Calculated properties

BaHfP₂ [P4/nmm], at the lattice parameters of BaTiP₂; SOGGA; DOS within ~0.2 eV of E_F: 0.075 states/eV per atom
Sr₂MgGeN [P2₁/m]; r²SCAN (remark: doubtful); DOS within ~0.2 eV of E_F: 0.538 states/eV per atom
L1₀-ordered AuAg; PBEsol+SOC; DOS within ~0.2 eV of E_F: 0.294 states/eV per atom; Fermi-surface average of v_F: 11.54 10⁵ m/s
FeCo4In5 [P4/mmm]; GGA-PBEsol; DOS within ~0.2 eV of E_F: 0.835 states/eV per atom; electron spin polarization in an energy window around E_F: -12.42 %; largest local spin magnetic moment μ_spin: 2.231 μB
Ge₂W [I4/mmm]; AM05; DOS within ~0.2 eV of E_F: 0.274 states/eV per atom; Fermi-surface average of v_F: 4.561 10⁵ m/s
PtNiSi [P4/nmm]; HSE; DOS within ~0.2 eV of E_F: 0.084 states/eV per atom
Zr7Mn2 [C2/m]; GGA-PBEsol; DOS within ~0.2 eV of E_F: 0.945 states/eV per atom
V₃RhPt₄ [Amm2]; r²SCAN; DOS within ~0.2 eV of E_F: 0.992 states/eV per atom
TaNi [Pm-3m]; HISS (remark: doubtful: a missing or small moment may come from starting with too little spin, or none); DOS within ~0.2 eV of E_F: 1.228 states/eV per atom; Fermi-surface average of v_F: 3.585 10⁵ m/s
Ba₄Co₂AuZn [P6̄m2]; HSE; DOS within ~0.2 eV of E_F: 0.782 states/eV per atom; electron spin polarization in an energy window around E_F: -21.73 %; largest local spin magnetic moment μ_spin: 2.257 μB
MgCuAgZn₆ [Cm]; r²SCAN; DOS within ~0.2 eV of E_F: 0.242 states/eV per atom
Sc₃Sn₂N₄ [R3̄m]; r²SCAN; DOS within ~0.2 eV of E_F: 0.278 states/eV per atom
NaCl-type GaAs; SCAN; DOS within ~0.2 eV of E_F: 0.520 states/eV per atom; Fermi-surface average of v_F: 9.719 10⁵ m/s
SnVS₄ [P3̄m1]; rVV10; DOS within ~0.2 eV of E_F: 0.400 states/eV per atom; electron spin polarization in an energy window around E_F: 90.19 %; largest local spin magnetic moment μ_spin: 1.151 μB; MAE per atom (> 0 for easy axis): -0.009 meV per atom; K_MCA (> 0 for an easy axis): -0.071 MJ/m³; orbital moment of the most magnetic element: -0.016 μB
bct Sn [I4/mmm]; LDA; DOS within ~0.2 eV of E_F: 0.535 states/eV per atom; Fermi-surface average of v_F: 15.12 10⁵ m/s; Voigt–Reuss–Hill shear modulus: 11.68 GPa; Young's modulus (Voigt–Reuss–Hill average): 32.77 GPa; C11: 63.41 GPa; C12: 49.29 GPa [measured: Sn (I41/amd): shear modulus 20.8 GPa (polycrystal, rolled), Young's modulus 44.3 GPa (298 K)]
ScTiCu [P6̄2m]; GGA-PBEsol; DOS within ~0.2 eV of E_F: 1.400 states/eV per atom; electron spin polarization in an energy window around E_F: 15.39 %; largest local spin magnetic moment μ_spin: 0.248 μB
TiMoNiAl₅ [P2]; HSE; DOS within ~0.2 eV of E_F: 0.375 states/eV per atom
V2TiSi2C5 [P3m1]; HSE (remark: doubtful: the average over energy may be far from the value at the Fermi level itself, and can even change the other way); DOS within ~0.2 eV of E_F: 0.231 states/eV per atom
ScOs₂ [Fd3̄m], at the lattice parameters of NpOs₂; LDA; DOS within ~0.2 eV of E_F: 1.018 states/eV per atom; Voigt–Reuss–Hill shear modulus: 40.15 GPa; Young's modulus (Voigt–Reuss–Hill average): 113.2 GPa; C11: 228.6 GPa; C12: 200.3 GPa; C44: 78.05 GPa
Ga3TiSn2N2 [P3m1]; r2SCAN+SOC; DOS within ~0.2 eV of E_F: 0.348 states/eV per atom
NbMn₂Te₆ [C2/m]; rVV10; DOS within ~0.2 eV of E_F: 0.463 states/eV per atom; electron spin polarization in an energy window around E_F: -36.82 %; Voigt–Reuss–Hill shear modulus: 16.98 GPa; Young's modulus (Voigt–Reuss–Hill average): 42.86 GPa; largest local spin magnetic moment μ_spin: 2.564 μB; Hill-averaged Poisson ratio: 0.262
La4Ag2PbGa [R-3m], +3.6% uniaxial strain along [11-20], other dimensions held; GGA-PBEsol; DOS within ~0.2 eV of E_F: 0.983 states/eV per atom; energy relative to the unstrained structure: 7.839 meV per atom; uniaxial normal stress (compression negative): 2.495 GPa
W₆PtRh [P4/mmm], external pressure of 1.5 GPa; vdW-DF3-opt1; DOS within ~0.2 eV of E_F: 0.904 states/eV per atom
CrCo₄Al₃ [P4/mmm]; LDA; DOS within ~0.2 eV of E_F: 0.674 states/eV per atom; electron spin polarization in an energy window around E_F: 63.11 %; largest local spin magnetic moment μ_spin: 1.343 μB
CaRuPtSi₂ [I4̄m2]; LDA; DOS within ~0.2 eV of E_F: 0.315 states/eV per atom
CrRh₃ [Pm3̄m], +3.6% strain along [111], no Poisson relaxation; r²SCAN; DOS within ~0.2 eV of E_F: 1.052 states/eV per atom; Fermi-surface average of v_F: 4.773 10⁵ m/s; electron spin polarization in an energy window around E_F: 24.22 %; largest local spin magnetic moment μ_spin: 3.030 μB; energy relative to the unstrained structure: 22.99 meV per atom; uniaxial normal stress (compression negative): 14.43 GPa
BiTiF₆ [R3̄], +0.75% [0001] uniaxial strain; GGA-PBEsol; DOS within ~0.2 eV of E_F: 0.848 states/eV per atom; electron spin polarization in an energy window around E_F: 99.99 %; largest local spin magnetic moment μ_spin: 0.858 μB; energy relative to the unstrained structure: 0.242 meV per atom; uniaxial normal stress (compression negative): 0.149 GPa
CoFe₆ [R3̄m]; r2SCAN-L; DOS within ~0.2 eV of E_F: 1.670 states/eV per atom
Ca₂PdPtAu₂Al₄ [Amm2]; r2SCAN+SOC; DOS within ~0.2 eV of E_F: 0.467 states/eV per atom
Fe2B [I4/mcm], at 1.5 GPa; rSCAN; DOS within ~0.2 eV of E_F: 0.440 states/eV per atom; electron spin polarization in an energy window around E_F: -56.47 %; largest local spin magnetic moment μ_spin: 2.479 μB [measured: Fe2B (tetragonal CuAl2-type, I4/mcm) at ambient pressure: ordered moment 1.9 μB (for Fe)]
Fe₃In [P6₃/mmc]; MS-PBEl; DOS within ~0.2 eV of E_F: 0.576 states/eV per atom; electron spin polarization in an energy window around E_F: -16.31 %; largest local spin magnetic moment μ_spin: 2.562 μB
ordered W₀.₅Mo₀.₅ [Cmm2], +3% isotropic strain within the (001) plane; r²SCAN; DOS within ~0.2 eV of E_F: 0.500 states/eV per atom; energy relative to the unstrained structure: 39.99 meV per atom; avg. in-plane stress (+ = tension): 13.20 GPa